TaNi$_6$Zn (P$\bar{6}$m2) was studied in r2SCAN+SOC, where its density of states within about 0.4 eV of the Fermi level equals 0.832 states/eV per atom. A neutral Zr antisite on the Hf site in YHf$_2$Zr$_3$N$_6$ (P$\bar{1}$) (relative to the pure elements, supercell of 36 atoms) was studied in DFT-r2SCAN, where its formation energy equals -0.12 eV. HfTiPd (P4/mmm) was studied in DFT-r2SCAN, where its calculated band gap equals 0.00 eV. The (010) surface plane of BaSrCrO$_4$ (P2$_1$/m) (film 14.4 angstroms in thickness) was studied in DFT-PBEsol, where its surface energy equals 0.53 J/m2. A neutral vacant Pd site (next to 10 Pd and 3 Si) in Pd$_5$Si (Cmcm) (simulation box of 36 atoms) was studied in DFT-PBEsol, where its density of states within about 0.4 eV of the Fermi level equals 0.732 states/eV per atom. In the lab, PbCl2 (Pnma) shows a band gap of 4.86 eV (probably a direct gap, at an unstated temperature, from optical spectra, on microcrystals embedded in NaCl). Within DFT (LDA), the (110) surface plane of cotunnite (PbCl$_2$) (Pnma) (film 7.2 angstroms in thickness) is found to have a calculated smallest direct gap of 3.296 eV. Within r2SCAN+SOC, Ag substituting for Mg in SrCa2MgAu4 (R-3m) (1 in 4) is found to have a density of states within about 0.4 eV of the Fermi level of 0.454 states/eV per atom. Within r2SCAN+rVV10, CuMn$_4$GaSe$_8$ (I$\bar{4}$m2) is found to have a density of states within about 0.4 eV of the Fermi level of 0.357 states/eV per atom, a spin polarisation near the Fermi level of 93.37 % and a largest spin moment on one atom of 4.083 μB. NaLi$_3$C$_2$O$_6$ (P$\bar{3}$m1) was studied in GW (G0W0 from HSE06), where its calculated band gap equals 6.42 eV. Within r2SCAN+SOC, the (101) surface plane of Sc$_3$Zn$_2$In (P4/mmm) (film 9.5 angstroms in thickness) is found to have a work function of 3.64 eV. Within OFR2, the (001) surface plane of TaPt$_2$ (I4/mmm) (film 12.6 angstroms in thickness) is found to have a work function of 5.31 eV. Within DFT-PBEsol, the (001) surface plane of VMo$_2$ (I4/mmm) (film 4.6 angstroms in thickness) is found to have a magnetic moment of 0.32 μB/atom.